Benchmark for Rb2AgNbSe4 (Fddd)

### Volume
| source | value | notes |
|---|---|---|
| DFT-r2SCAN | 33.05 Å³/atom | calculated |
| DFT-PBEsol | 31.21 Å³/atom | calculated |
| r²SCAN+rVV10 | 31.6 Å³/atom | calculated |
| DFT-PBE | 34.31 Å³/atom | calculated |
| PET-OMat-S (machine-learned potential) | 34.35 Å³/atom | calculated |
| experiment | 32.20 Å³/atom | diffraction |